Computed values

HfCoSi (F-43m)
functional: MACE-MPA-0 (machine-learned potential)
E_f: -0.66 eV/atom

W4SeTe7 (P3m1)
functional: rVV10
E_f: -0.02 eV/atom

Co-Ru compound CoRu (P3m1)
functional: DFT (PBE)
remark: doubtful
E_f: 0.19 eV/atom

ordered MoS1.5Se0.5 (Pmn2_1)
functional: PET-MAD-S 1.6+D3(BJ) (machine-learned potential)
E_f: -0.99 eV/atom

Tm4Mn2FeC6 (thulium manganese iron carbide) (C2/m)
functional: DFT (PBE)
E_f: 0.22 eV/atom

ThTi2O6 (C2/c)
functional: DFT (PBEsol)
E_f: -3.40 eV/atom
lab value: ThTi2O6 (C2/m): formation enthalpy -3097 kJ/mol (298 K, oxide melt drop solution calorimetry)

Ti-Ta-Ru compound TiTaRu2 (P2/m)
functional: DFT (LDA)
E_f: -0.15 eV/atom

PbGa2O4 (Ama2)
functional: DFT (PBEsol)
E_f: -1.73 eV/atom

Zn3Ge2 (zinc germanide) (P4/mbm)
functional: DFT (PBE)
E_f: 0.23 eV/atom

ordered In0.5Ga1.5O3 (R-3), R-3 configuration, 12% heteroatomic pairs
functional: PBE+D3
remark: doubtful: it includes the strain energy of another functional's geometry
E_f: -1.80 eV/atom

ordered Cd0.5Hg0.5S (Cm)
functional: DFT (PBE)
remark: doubtful: it includes the strain energy of another functional's geometry
E_f: -0.41 eV/atom

inverse spinel Cd2SnO4 (Imma)
functional: SevenNet-l3i5 (machine-learned potential)
E_f: -1.32 eV/atom

Ti-Ni-Al compound TiNi4Al (F-43m)
functional: DFT (PBEsol)
E_f: -0.43 eV/atom

Pb3ZrPtSe7 (I4mm)
functional: DFT (r2SCAN)
remark: doubtful: it includes the strain energy of another functional's geometry
E_f: -0.53 eV/atom

Co-Ag compound CoAg3 (R-3m)
functional: DFT (PBE)
E_f: 0.26 eV/atom

Ge2 O6 Zr1 (C222)
functional: MACE-MPA-0 (machine-learned potential)
E_f: -2.24 eV/atom